| crystal | space group | method | bulk modulus [GPa] | observed |
|---|---|---|---|---|
| SnBa₂S₃F₂ | Pnma | r2SCAN meta-GGA | 43 | - |
| Nd2Sn2O7 | Fd-3m | r2SCAN meta-GGA | 181 | bulk modulus = 199.2 GPa (powder, ultrasonic resonance) |
| monoclinic zirconium dioxide | P2₁/c | r2SCAN+rVV10 | 170 | bulk modulus = 159 GPa (powder, 298 K, synchrotron X-ray diffraction under hydrostatic pressure) |
| GaLiTeS | Pna2₁ | r2SCAN meta-GGA | 35 | - |
| Zr₄C₃O | Cmmm | r2SCAN meta-GGA | 227 | - |
| Y4Al2O9 | P21/c | r2SCAN meta-GGA | 143 | - |
| Pt₆TbCa | P4/mmm | r2SCAN meta-GGA | 173 | - |
| ScTi2N | Cmmm | r2SCAN+rVV10 | 128 | - |
| Ga₃NiSc | Pnma | r2SCAN meta-GGA | 107 | - |
| Th₄SiBi₃ | P2/c | r2SCAN+rVV10 | 80 | - |
| Al₂CS | Pna2₁ | r2SCAN+rVV10 | 121 | - |
| Fe4CoGe | P4/mmm | DFT (PBEsol) | 218 | - |
| Mg₂Ge₃O₈ | C2/m | r2SCAN+rVV10 | 161 | - |
| SnPtSc | P6̄2c | r2SCAN meta-GGA | 130 | - |
| V₅Ge₃C | P6₃/mcm | r2SCAN meta-GGA | 139 | - |
| Na2Zr(OH)6 | P-3 | r2SCAN+rVV10 | 36 | - |